the Pt2MgSi2(10-1) surface in C2/m, #12 was studied in r²SCAN, where its work function φ equals 4.29 eV.
In the lab, BeO (P63mc) shows a volume of 6.90 Å³/atom (diffraction). Within r²SCAN, wurtzite BeO in P63mc, #186 is found to have a mean atomic volume of 6.8 Å³ per atom.
Ti6CN2 in C2/m, #12 was studied in r²SCAN, where its heat of formation equals -1.20 eV per atom.
Mn3VP4 in Pm, #6 was studied in r²SCAN, where its magnetic moment increase Δμ/μ under 1% tensile volumetric strain equals 2.20 %.
Experimentally, AlFeO3 (orthorhombic, Pna21) has a saturation moment per atom of 0.08 μB (powder, approximate, spontaneous magnetization per Fe). AlFeO3 in R-3, #148 was studied in r²SCAN+U, where its largest site-resolved magnetic moment equals 3.95 Bohr magnetons, its saturation magnetisation μ_0M_s equals 0.00 T and its energy gain of the FM state over the most stable alternative spin configuration equals -13 meV per magnetic atom.
BaBS3 in P21/c, #14 was studied in r²SCAN, where its mass density equals 2.89 g cm⁻³, its formation energy with respect to competing phases equals 41 meV atom⁻¹ and its cohesive energy Ec equals 4.70 eV per atom.
Measurements on Ir3Li (Imm2) find a volume of 13.57 Å³/atom (diffraction). Within r²SCAN, Ir3Li in P63/mmc, #194 (no spin) is found to have a mean atomic volume of 13.4 Å³ per atom.
Within r²SCAN+rVV10, Zn2HgTe3 in Cc, #9 is found to have a mass density of 6.55 g cm⁻³, a formation energy with respect to competing phases of 4 meV atom⁻¹ and a cohesive energy Ec of 2.32 eV per atom.
In experiments on MnB2 (P6/mmm), the bulk modulus is 169.9 GPa (powder, X-ray diffraction in a diamond anvil cell). AlB2-type MnB2 was studied in r²SCAN, where its bulk elastic modulus equals 196 GPa.
Within r²SCAN, the TaMgLaCaO6(010) surface in Pc, #7 is found to have a specific surface energy of 1.35 J m⁻².
Ir3MnY2 in P63/mmc, #194 was studied in r²SCAN, where its shear elastic modulus equals 62 GPa and its E equals 167 GPa.
When As2O3 (amorphous) is measured, the shear modulus is 4.5 GPa and the Young's modulus is 11.9 GPa. Within r²SCAN+rVV10, claudetite I (As2O3) is found to have a shear elastic modulus of 16 GPa and an E of 38 GPa.